Calculated properties

Compound  Symmetry  System  measured  Functional  Remark  Result
AgRhSnS$_4$  Imma, #74  -  -  DFT (PBEsol)  -  calculated direct gap E$_g$,dir 0.955 eV
Fr2AgGaF6  Fm-3m  +1.5% biaxial strain in the (111) plane, other dimensions held  -  HSE03  -  calculated VBM–CBM gap 4.58 eV
W$_3$Fe  R$\bar{3}$m, #166  -  -  PET-OMat-S (machine-learned potential)  -  E$_{form}$ 0.22 eV per atom
La$_2$TeSeF$_2$  Amm2, #38  -  -  DFT (PBEsol)  -  highest Gamma-point phonon wavenumber of the calculated cell 309.2 1/cm
ZrTaNbRu$_3$  P4mm, #99  -  -  DFT (r2SCAN)  -  ρ × λ parallel to the c axis 7.695 10⁻¹⁶ Ω m²
AlInSe4  C2/m  -  -  r²SCAN+D3(BJ)  -  volume 24.3 Å3/atom
K$_2$BaMo$_2$O$_8$  R$\bar{3}$m, #166  -  -  WC  -  E$_{form}$ -2.51 eV per atom
SiS$_2$ (silicon disulfide)  Pna2$_1$, #33  ε$_{biax}$ = +1.5% in the (001) plane  unstrained SiS2 (bulk chain structure of edge-sharing tetrahedra, Ibam): highest zone-centre phonon 630 cm⁻¹ (Raman)  hybrid DFT (HSE06)  without LO-TO splitting  highest-frequency Γ mode without LO–TO splitting 579 1/cm
Nb$_{11}$Ni  Immm, #71  -  -  r²SCAN+rVV10  -  calculated VBM–CBM gap 0.00 eV
BaSiF$_6$ (barium hexafluorosilicate)  R$\bar{3}$m, #166  +3% axial strain in the [0001] direction  unstrained BaSiF6 (R-3m): volume 13.08 Å³/atom (diffraction)  hybrid DFT (HSE06)  -  volume 13.5 Å3/atom
NiSi  Immm  -  NiSi (Pnma): band gap 0 eV (metallic, no gap)  HISS  doubtful: it relaxed to a cell whose proportions differ from the given one's by over 8%  calculated VBM–CBM gap 0.00 eV
CuGeAsTe  R3m, #160  -  -  r²SCAN+rVV10  -  volume 24.2 Å3/atom
Al$_3$PAs$_2$  P6$_3$mc, #186  -  -  LAK  -  calculated direct gap E$_g$,dir 2.694 eV
ScPdAs  F$\bar{4}$3m, #216  -  -  PET-OMAD-S (machine-learned potential)  -  polycrystalline longitudinal sound velocity 5.017 km/s; polycrystalline transverse sound velocity 2.425 km/s; Debye temperature (elastic) 306.6 K
NbIrAgAl  F$\bar{4}$3m, #216  -  -  PET-OMat-S (machine-learned potential)  -  E$_{form}$ -0.27 eV per atom
L10 PtPd  P4/mmm, #123  with the lattice vectors of MnPd  -  PBEsol+SOC  -  electronic density of states near the Fermi level (within about 0.4 eV) 1.112 states/eV per atom
Au$_2$GeS$_3$  Cc, #9  -  -  vdW-DF-C09  -  E$_{form}$ -0.09 eV per atom
In8NP7  P-4m2  -  -  DFT (r2SCAN)  -  hole conductivity effective mass (directional harmonic mean) 0.110 m₀
TaWMoC$_3$  R3, #146  -  -  PET-OMAD-S (machine-learned potential)  -  lowest zone-center optical phonon frequency (negative if imaginary) 202.8 1/cm
Cs$_4$H$_4$S$_2$TeSe  Cm, #8  -  -  BLYP  doubtful: it includes the strain energy of another functional's geometry  E$_{form}$ -0.75 eV per atom
LaAgCuAl$_3$  P$\bar{6}$m2, #187  -  -  PET-MAD-S 1.6 (machine-learned potential)  -  volume 18.7 Å3/atom
Sr$_5$MgS$_6$  C2/m, #12  -  -  DFT (PBEsol)  -  K$_0$ 55 GPa
BaAu$_2$O$_2$  I4$_1$/amd, #141  -  -  hybrid DFT (HSE06)  -  calculated VBM–CBM gap 2.62 eV
LuAlCl$_6$  C2, #5  -  -  rVV10  -  E$_{form}$ -2.07 eV per atom
In2Ga3N5  I-4m2  -  -  DFT (r2SCAN)  -  lowest zone-center optical phonon frequency (negative if imaginary) 87.42 1/cm
Ti$_6$AgTe$_2$  P$\bar{6}$2m, #189  -  -  DFT (PBEsol)  -  E$_{form}$ -0.30 eV per atom
AgIn2Au  I4mm  -  -  DFT (PBEsol)  without LO-TO splitting  highest-frequency Γ mode without LO–TO splitting 166 1/cm
ordered SrMnSn$_{0.75}$Ge$_{0.25}$  I4mm, #107  -  -  HSEsol  not the ground state  net spin moment 1.61 μB per atom
TaNb$_2$Ru$_6$Pt$_3$  C2/m, #12  -  -  HSE03  -  calculated VBM–CBM gap 0.00 eV
ordered Hf$_{0.5}$Ti$_{1.5}$CN  P4/mmm, #123  -  -  SevenNet-0 (machine-learned potential)  without LO-TO splitting  highest-frequency Γ mode without LO–TO splitting 639 1/cm
MgZn2Se2Te  Imm2  -  -  DFT (r2SCAN)  -  E$_{form}$ -0.90 eV per atom
Fe2Ga3  P-3m1  -  -  hybrid DFT (HSE06)  -  calculated VBM–CBM gap 0.00 eV